compound; symmetry; case; functional; remark; result; experimental value
Ca2BiNbO6; Amm2; on the lattice of Sr2BiNbO6; r²SCAN+rVV10; doubtful; average electron effective mass 1.35 m_0; -
trigonal Ti5NbC3N3; P3m1; -3% axial strain in the [1-100] direction; PBE; -; average transverse strain 0.693 %; -
InGa5As6; Pmm2; +6.75% shear strain between [001] and [100]; PBEsol; doubtful: the gap is so narrow that the bands may be crossed or inverted; calculated electronic band gap 0.09 eV; -
monoclinic SnBeS2; Cm; -; PBE+D3(BJ); -; enthalpy of formation -0.59 eV per atom; -
monoclinic In3Na5O4; Pm; -; PBEsol; -; atomic volume 19.0 Å3/atom; -
cubic spinel NiCo2O4; -; -; PBEsol; -; "DOS near EF (about ±0.4 eV) 0.628 states/eV per atom; degree of spin polarisation around EF -53.18 %; maximum local spin moment 1.228 μ_B"; -
xenotime YPO4; I41/amd; +6.75% shear strain between [100] and [001]; r2SCAN; -; min. optical phonon freq. at Γ (imag. as negative) 113.1 cm^-1; -
orthorhombic ZrVSi2; Cmmm; -; PBEsol; -; "density of states at the Fermi level 0.537 states/eV per atom; mean Fermi velocity ⟨vF⟩ 3.856 10⁵ m/s"; -
hexagonal ZrS; P63/mmc; -; LDA (VWN); -; calculated electronic band gap 0.00 eV; ZrS (NaCl type, Fm-3m): band gap 0 eV (a metal, no gap)
orthorhombic Na2PtO2; Immm; +1.5% strain along [001], no Poisson relaxation; HSE06; doubtful: the k-points may have missed a band edge, or a crossing of bands; calculated electronic band gap 3.14 eV; -
orthorhombic InGaPSb; Pmm2; -; r²SCAN+rVV10; doubtful: it includes the strain energy of another functional's geometry; enthalpy of formation -0.23 eV per atom; -
rhombohedral PbSi4C5; R3m; (0001) in-plane biaxial strain of +1.2%; PBE; -; "energy relative to the unstrained structure 4.562 meV atom⁻¹; direction-averaged in-plane stress σip (positive for tension) 5.204 GPa"; -
rhombohedral Sb; R-3m; -2.4% axial strain in the [0001] direction; PBE; doubtful: the k-mesh, or the interpolation on it, may be too coarse; DOS near EF (about ±0.2 eV) 0.058 states/eV per atom; -
Ti3MoSi3Ge; Pmm2; +1.2% biaxial strain in the (001) plane; PBEsol; -; "DOS near EF (about ±0.2 eV) 0.610 states/eV per atom; energy relative to the unstrained structure 1.830 meV atom⁻¹; direction-averaged in-plane stress σip (positive for tension) 2.080 GPa"; -
tetragonal Cs2CuInBr6; P4/mmm; -; optB88-vdW; -; calculated electronic band gap 0.00 eV; -
cubic Li2O; Pn-3m; -; PET-MAD-S 1.6 (machine-learned potential); -; atomic volume 11.8 Å3/atom; Li2O (Fm-3m): volume 8.23 Å³/atom (diffraction)